First-principles data

Formula  Symmetry  Functional  Result  measured
Bi8Ti4O21  C2, monoclinic  r2SCAN shifted to the HSE06 gap  lowest photon energy with direct absorption coefficient α_dir ≥ 1 μm⁻¹ 2.89 eV; computed energy difference ΔE (absorption onset minus band gap) 0.11 eV; lowest photon energy with direct absorption coefficient α_dir ≥ 10 μm⁻¹ 4.10 eV; α at 589 nm (direct transitions only) 0.00 per μm; η_max of an ideal 0.5 μm thick solar cell (direct transitions only) 5.8 %  -
CoPtZn2  P4/mmm  DFT-r2SCAN  magnetic moment 0.0 Bohr magnetons per atom  -
La2Pt6InB  R-3m, rhombohedral  DFT-r2SCAN  principal component of the electric field gradient at the indium site -14.2 ×10²¹ V/m²; In-site field-gradient asymmetry parameter 0.00; absolute value of eQV_zz/h at the indium nucleus 265 MHz; highest-frequency In NQR line 44.2 MHz  -
spinel cadmium selenochromite  Fd-3m, cubic  DFT-r2SCAN  bulk modulus divided by modulus of rigidity 2.61; longitudinal wave velocity 4.44 km s⁻¹; transverse sound velocity 2.24 km s⁻¹; Debye-averaged speed of sound 2.51 km s⁻¹; Debye temperature T_D 265 K; minimal lattice thermal conductivity (k_min) 0.62 W/m·K  Debye temperature 237 K (polycrystal, calorimetric, low-temperature heat capacity)
RhSn  P63/mmc, hexagonal  DFT-r2SCAN  interband contribution to ε_2 at 3 eV 7.2; interband contribution to ε_2 at 5 eV 11  -
Y2Sc2Ge2N  I4/mmm, tetragonal  DFT-r2SCAN  volume dependence of the magnetic moment, ∂ln m/∂ln V 1.27; bulk modulus (K) 98.6 GPa  -
Sr2Pt4In3Ga  P-4m2, tetragonal  DFT-r2SCAN  formation energy from the elements -0.8 eV/atom  -
yttrium orthoscandate  Imma, orthorhombic  DFT-r2SCAN  11 component of the elastic stiffness tensor in Voigt notation 279 GPa; 12 component of the elastic stiffness tensor in Voigt notation 80.6 GPa; 13 component of the elastic stiffness tensor in Voigt notation 123 GPa; 22 component of the elastic stiffness tensor in Voigt notation 242 GPa; 23 component of the elastic stiffness tensor in Voigt notation 129 GPa; 33 component of the elastic stiffness tensor in Voigt notation 362 GPa  -
YZn4  Cmcm, orthorhombic  DFT-r2SCAN  11 component of the elastic stiffness tensor in Voigt notation 95.8 GPa; 12 component of the elastic stiffness tensor in Voigt notation 88.1 GPa; 13 component of the elastic stiffness tensor in Voigt notation 76.3 GPa; 22 component of the elastic stiffness tensor in Voigt notation 114 GPa; 23 component of the elastic stiffness tensor in Voigt notation 53.6 GPa; 33 component of the elastic stiffness tensor in Voigt notation 123 GPa  -
Y3PdN  Cmcm, orthorhombic  DFT-r2SCAN  formation energy from the elements -1.1 eV/atom  -
RaReF6  R-3m, rhombohedral  DFT-r2SCAN  local magnetic moment on Re 1.48 μ_B; local magnetic moment on F 0.07 μ_B  -
YMg8Ni4  I4/mmm, tetragonal  DFT-r2SCAN  resistivity × MFP, worst axis 19.3 ×10⁻¹⁶ Ω m²  -